First-principles data

Nb₅Se₄ (I4/m), (110) surface plane, 7.0 Å thick film
functional: r²SCAN+SOC
work function Φ: 3.6 eV

ZrNb2Te6 (C2/m), sheet, 2 layers
functional: LDA
work function Φ: 5.0 eV

CaAuZn2 (Cmcm), (001) surface, 10.2 Å film
functional: HSEsol
remark: doubtful
work function Φ: 3.8 eV

Hf2Nb2CN2 (Imm2), (010) surface, 6.7 Å film
functional: r2SCAN
work function Φ: 3.0 eV

Ta₈Pd (I4/mmm), (100) surface plane, 19.3 Å thick film
functional: LDA
work function Φ: 3.5 eV

Sc₂Ni₆Si (C2/m), (100) surface plane, 8.3 Å thick film
functional: r²SCAN+rVV10
work function Φ: 4.1 eV

AlNbCN (P3m1), (112̄0) surface plane, 9.7 Å thick film
functional: PBEsol
work function Φ: 3.7 eV

Ti3Cu (P4/mmm), (110) surface, 6.1 Å film
functional: r2SCAN
work function Φ: 4.0 eV

Au₅CuBi₄, slab model of the (110) surface, approximately 12 Å thick
functional: N12
work function Φ: 4.0 eV

Ti2PtNiAl2 (P-6m2), (11-20) surface, 8.7 Å film
functional: HISS
work function Φ: 4.8 eV

Sn₃TeSe₈, I_Se center (next to 3 Sn) in a sheet, 1-in-24 replacement
functional: vdW-DF2
work function Φ: 5.8 eV

Ti2PtAl3 (Cmmm), (100) surface, 9.5 Å film
functional: rMS-RPBEl
work function Φ: 3.9 eV

MgSn₂ (C2/m), (110) surface plane, 12.3 Å thick film
functional: v2-sregTM
work function Φ: 3.7 eV

Mg₂Pd₂In₃ (C2/m), (100) surface plane, 9.1 Å thick film
functional: r²SCAN+SOC
work function Φ: 3.9 eV

SrMgAg₅, slab model of the (100) surface, approx. thickness 7 Å, Au instead of the outermost Ag
functional: MVS
work function Φ: 4.0 eV

La₅YIn₆ (Immm), (001) surface plane, 8.2 Å thick film
functional: r2SCAN
work function Φ: 3.1 eV

Sc₂BiS (R3̄m), (112̄0) surface plane, 3.8 Å thick film
functional: PBEsol
work function Φ: 3.7 eV

YPd2Sn (Fm-3m), (110) surface, 4.7 Å film
functional: r2SCAN
work function Φ: 3.3 eV

cobalt (P6/mmm), (0001) surface plane, 5.6 Å thick film
functional: PBEsol
work function Φ: 4.4 eV
lab value: Co (hcp, P63/mmc): work function = 5.1 eV ((0001) face, 300 K, photoemission)

CoPt2Ni3 (P-3m1), (10-10) surface, 9.1 Å film
functional: r2SCAN
work function Φ: 4.9 eV

YAuCuSi₂ (I4̄m2), (100) surface plane, 6.1 Å thick film
functional: r2SCAN
work function Φ: 4.3 eV

InGaAs2 (R-3m), (11-20) surface, 7.7 Å film
functional: HSE06
work function Φ: 4.8 eV

Ti₃WRu₄ (R3̄m), (112̄0) surface plane, 6.5 Å thick film
functional: r2SCAN
work function Φ: 4.7 eV

MgAg₂Cu (I4/mmm), (100) surface plane, 8.0 Å thick film
functional: HSE06
work function Φ: 4.0 eV